Sb2O5 in C2/c by r²SCAN0 → a-axis length 12.586 Å, unit-cell parameter b 4.751 Å, c lattice constant 5.402 Å, unit cell parameter beta 103.82 °; vs expt.: a = 12.65, b = 4.78, c = 5.42 Å (powder, X-ray diffraction, on the paper's own axes)
fcc Ca in Fm-3m by HSE06+D3 → magnetic moment per atom 0.00 μB per atom
CaSiN2 in Pbca by r²SCANh → mean atomic volume 12.0 Å^3/atom; vs expt.: volume = 12.11 Å³/atom (150 K, diffraction)
cesium lutetium sulfide (CsLu7S11) in Cmce by vdW-DF-cx → formation energy -2.09 eV atom⁻¹
lithium yttrium fluoride (LiYF4) in I4_1/a by rVV10 → a-axis length 5.192 Å, c lattice constant 10.827 Å; vs expt.: a = 5.167, c = 10.733 Å (scheelite)
L12 In3Yb by rVV10 → mean atomic volume 25.6 Å^3/atom; vs expt.: volume = 24.51 Å³/atom (diffraction)
chalcopyrite ZnSnP2 in I-42d by PBE0 → optical dielectric constant 9.36; vs expt.: electronic permittivity = 8.08 (chalcopyrite, 300 K)
Ti5Si3 in P63/mcm by OFR2 → formation energy -0.77 eV atom⁻¹; vs expt.: formation enthalpy = -580 kJ/mol, or -0.75 eV/atom (298 K)
D022 Al3V by r²SCAN-L → magnetic moment per atom 0.00 μB per atom
rocksalt TiN in Fm-3m by OFR2 → ωTO(Γ) 532 cm^-1
trirutile Ta2MgO6 by B3LYP → optical dielectric constant 4.41
sodium iron oxide (NaFeO2) in Pna2_1, structure optimized with r2SCAN+U by RPA → energy of cohesion 4.33 eV atom⁻¹
cesium copper chloride (Cs2CuCl4) in Pnma by SCAN → a-axis length 9.773 Å, unit-cell parameter b 7.571 Å, c lattice constant 12.321 Å; vs expt.: a = 9.76, b = 7.609, c = 12.397 Å (diffraction, on the paper's own axes)
zircon-type VDyO4 by revPBE+D3 → K0 135 GPa; vs expt.: bulk modulus = 140 GPa (from the elastic constants)
C15b Ni5Zr by revPBE → formation energy -0.32 eV atom⁻¹; vs expt.: formation enthalpy = -209.9 kJ/mol (powder, calorimetry)
orthorhombic BeSiN2 by hybrid DFT (HSE06) → G_iso 188 GPa, aggregate Young's modulus 446 GPa, Poisson's ratio of a randomly oriented polycrystal 0.190, elastic stiffness coefficient c11 530 GPa, elastic stiffness coefficient c12 129 GPa, elastic stiffness coefficient c13 84.7 GPa